compound & symmetry & case & theory & remark & result & observed \\
\hline
Mo2S2TeSe & P3m1 & +1% uniaxial strain along [11-20], other dimensions held & rev-vdW-DF2 & - & strain energy per atom 1.009 meV/atom; uniaxial stress σ (positive in tension) 1.779 GPa & - \\
ordered Zr0.5Ti0.5O2 & #115 & - & PBE & - & calculated bandgap energy 2.43 eV & Zr0.5Ti0.5O2 (alloy, Pbcn): band gap = 3.65 eV (diffuse reflectance at room temperature) \\
ordered Cd0.5Zn0.5Se & #160 & - & PBEsol & - & calculated smallest direct gap 0.613 eV & Cd0.5Zn0.5Se (alloy, F-43m): band gap = 2.1 eV (experimental value quoted from Adachi's 2009 compilation) \\
Ta & #229 & - & PET-OMat-S (machine-learned potential) & - & bulk modulus B 187 GPa & bulk modulus = 200 GPa (300 K) \\
Li2CaSrH6 & P4/mmm & - & PBE & - & atomic volume 10.3 Å3/atom & - \\
W2Mo2Se7Te & #6 & - & GFN1-xTB (tight binding) & doubtful: it relaxed to a cell whose proportions differ from the given one's by over 8% & conduction-band effective mass 0.87 m₀ & - \\
fcc Ir & Fm-3m & - & PET-MAD-S 1.6 (machine-learned potential) & - & bulk modulus B 273 GPa & bulk modulus = 355 GPa (fcc, 300 K) \\
Ag6CuCrF12 & #148 & - & PBE+U & - & maximum site-projected spin moment 2.920 μ_B & - \\